DFT results

compound & space group & case & experiment & functional & remark & result \\
\hline
LaTa2Ir2 & I4/mmm & - & - & PET-OMat-S (machine-learned potential) & - & shear modulus (Hill average) 55.13 GPa; Young's modulus (Hill average) 146.9 GPa; elastic constant C11 244.6 GPa; elastic constant C12 129.4 GPa; elastic constant C13 95.04 GPa; elastic constant C33 201.2 GPa \\
Cu₂Ge & #129 & - & - & r2SCAN meta-GGA & - & volume 13.6 Å³/atom \\
Sc2GeTe4 & C2/m & Pb substituting for Ge, 1 in 5 & - & DFT-LDA & - & computed gap between filled and empty levels 0.111 eV \\
PtPdNi₂ & #166 & - & - & DFT-LDA & - & density of states within about 0.4 eV of the Fermi level 1.567 states/eV per atom; spin polarisation near the Fermi level -41.63 %; largest spin moment on one atom 0.694 μB \\
CoPtNi₂ & #139 & - & - & r2SCAN meta-GGA & doubtful: it includes the strain energy of another functional's geometry & formation energy -0.08 eV/atom \\
Cs2BaSrTe2F2 & P4mm & - & - & GGA-PBEsol & doubtful: the cell and its end members may not have kept one structure & energy of mixing from CsBaTeF and CsSrTeF in the P4/nmm structure 3.983 meV/atom \\
Co₃InN & #221 & Bi_In, on 1 of 7 sublattice sites & - & r2SCAN+rVV10 & - & density of states within about 0.4 eV of the Fermi level 0.468 states/eV per atom; spin polarisation near the Fermi level -54.60 %; net spin moment of the cell 23.16 μB; largest spin moment on one atom 1.125 μB \\
ordered Mg₀.₂Cd₀.₄Zn₀.₄S (010) surface & #8 & 5.9 Å thick & - & HSE06 hybrid DFT & - & mean distance to the nearest neighbour 2.348 Å; distance between the film's outermost nuclei 4.343 Å; shortest distance between two atoms 2.252 Å \\
NbMoN2 & Pmma & neutral N vacancy (next to 4 Mo and 2 Nb), 32-atom cell, from the pure elements & - & r2SCAN+SOC & - & formation energy 2.42 eV \\
In4Se3S & Pm & sheet, 1 layer & - & rVV10 & doubtful & ionization energy 6.22 eV \\
ordered Mg₀.₂₅Zn₀.₇₅O & #26 & P_O (site 3 of 4), on 1 of 16 sublattice sites & Mg0.25Zn0.75O (alloy, P63mc): band gap 3.83 eV (film, optical absorption) & HSE06 hybrid DFT & doubtful & computed widest gap near the Fermi level 0.883 eV; net spin moment of the cell 0.500 μB; largest spin moment on one atom 0.150 μB \\
La3CoBi & I4/mcm & Sn substituting for Bi, 1 in 6 & - & GGA-PBEsol & - & density of states within about 0.4 eV of the Fermi level 0.765 states/eV per atom \\